Simulation summary

With r2SCAN+rVV10, we obtain for LiFeHf2O6 in R3 (remark: doubtful) an effective mass of electrons of 4.66 m_0.

With GAM, we obtain for Ba2YSbO6 in R-3 an incompressibility of 125 GPa.

With r2SCAN, we obtain for Ru5Ni in P-6m2, hexagonal (+2.4% uniaxial strain along [1-100]) a mean atomic volume of 13.3 A^3/atom.

With PBEsol, we obtain for ordered MgHf0.5Ti0.5O3 in R3, rhombohedral (remark: doubtful) an effective mass of electrons of 3.66 m_0.

With PBEsol, we obtain for CdGaSbTe in R3m, rhombohedral a heat of formation of -0.22 eV/atom.

Calculations on MgCdHf2O6 in Amm2 with r2SCAN yield a direction-averaged optical dielectric constant of 4.338 and a directionally averaged long-wavelength refractive index of 2.083.

Calculations on ZnZr3 in Pmm2, orthorhombic with HSE06 yield a calculated band gap of 0.00 eV.

Experimentally, BeTe (F-43m) has a highest zone-centre phonon of 461 cm⁻¹ (film, Raman scattering). With MACE-MPA-0+D3(BJ) (machine-learned potential), we obtain for BeTe in F-43m (+0.75% shear strain between [110] and [001]) (remark: without LO-TO splitting) a highest-frequency Γ mode without LO–TO splitting of 483 1/cm.